Computed values

| Formula | Space group | System | Theory | Remark | Result | experimental value |
|---|---|---|---|---|---|---|
| Mg2SiO4 | C2/m | at 7.5 GPa | rigid-ion Morse (force field) | - | enthalpy relative to the Pnma structure 198.2 meV/atom | - |
| NbWMo2S8 | Pmm2 | -3% uniaxial strain along [010] | vdW-DF-C09 | - | density of states within about 0.4 eV of the Fermi level 0.238 states/eV per atom | - |
| HfNbO4 | P-4m2 | pressurized to 20 GPa | DFT-PBEsol | - | density of states within about 0.2 eV of the Fermi level 0.656 states/eV per atom | - |
| B2 NiAl | - | - | EAM (force field) | without LO-TO splitting | highest zone-center phonon 273 cm-1 | - |
| MnS | P6_3/mmc | - | SCAN | - | largest spin moment on one atom 4.222 μB | MnS (α, Fm-3m): ordered moment 5 μB (for Mn, 4.2 K) |
| ZrSi2N4 | P2_1/m | - | DFT-PBE | - | calculated smallest direct gap 1.946 eV | - |
| SiO2 | C2/m | - | TPSS | doubtful: it includes the strain energy of another functional's geometry | energy relative to the anatase structure 39.11 meV/atom | - |
| Cd2SSe | P3m1 | -1.2% isotropic strain within the (0001) plane | DFT-PBE | - | strain normal to the (0001) plane 1.016 % | - |
| MoCrSb4 | P2/m | - | DFT-r2SCAN | - | calculated band gap 0.00 eV | - |
| bcc Fe | Im-3m | bcc starting configuration | DFT-r2SCAN | - | elastic constant C12 153.1 GPa; elastic constant C44 103.9 GPa; largest spin moment on one atom 2.785 μB | C12 140 GPa (α, 298 K), C44 118 GPa (bcc, single crystal, 298 K), ordered moment 2.18 μB (for Fe, spin moment, 3d plus 4s, neutron diffraction) |
| rocksalt ZrC | - | +4.5% strain along [001], no Poisson relaxation | DFT-PBEsol | - | calculated band gap 0.00 eV | - |
| zinc-blende ZnS | F-43m | +4.5% shear strain between [110] and [001] | DFT-PBE | without LO-TO splitting | highest zone-center phonon 270 cm-1 | unstrained ZnS (F-43m): highest zone-centre phonon 277 cm⁻¹ (Raman scattering at room temperature) |